- BiI3-type iron trichloride: HSE06 theoretical band gap Eg 3.05 eV
- MnFeTi2O6 (R3, rhombohedral): SevenNet-l3i5 (machine-learned potential) mean atomic volume 11.0 Å^3/atom
- argutite (germanium oxide): SCAN theoretical smallest direct gap 1.660 eV; vs experimental value: band gap = 4.6 eV (rutile, single crystal, spectroscopic ellipsometry)
- PtIrSi (F-43m, cubic): PBE mean atomic volume 17.2 Å^3/atom